[DFT-HSE06] tetragonal BaRuN (P4_2/mmc): calculated band gap = 0.00 eV
[DSH+SOC] tetragonal CsAgCl2: calculated band gap = 5.69 eV; vs observed: CsAgCl2 (Cmcm): band gap = 4.17 eV (powder, UV-vis absorption)
[PBEsol+SOC] monoclinic YCO (C2/m), cell parameters taken from LaCO: calculated band gap = 3.45 eV
[DFT-HSE06] tetragonal Ti7Mo (P4/mmm): calculated band gap = 0.00 eV
[WC] rhombohedral LaScO3 (R3c): calculated band gap = 4.07 eV; vs observed: LaScO3 (Pnma): band gap = 6.0 eV (onset of optical conductivity)
[r2SCAN0] tetragonal In5AsSb4 (I-4m2), cell parameters taken from Ga5AsSb4: calculated band gap = 1.82 eV
[DFT-HSE06] Ti2InC (P63/mmc): calculated band gap = 0.00 eV; vs observed: band gap = 0 eV (a metal, no gap)
[DFT (LDA)] cubic Be4Se3O (P-43m): calculated band gap = 1.46 eV
[DFT (LDA)] WC-type NbN (P-6m2), under 5 GPa pressure: calculated band gap = 0.00 eV; vs observed: NbN (Fm-3m) at ambient pressure: band gap = 0 eV (a metal, no gap)
[DFT-PBEsol] tetragonal ScTi2Si2 (P4/mbm): calculated band gap = 0.00 eV
[DFT (LDA)] anatase HfO2, under 12 GPa pressure: calculated band gap = 4.37 eV; vs observed: HfO2 (phase not stated) at ambient pressure: band gap = 5.65 eV (indirect)
[ωB97X] Sr2SeTe (R3m): calculated band gap = 6.89 eV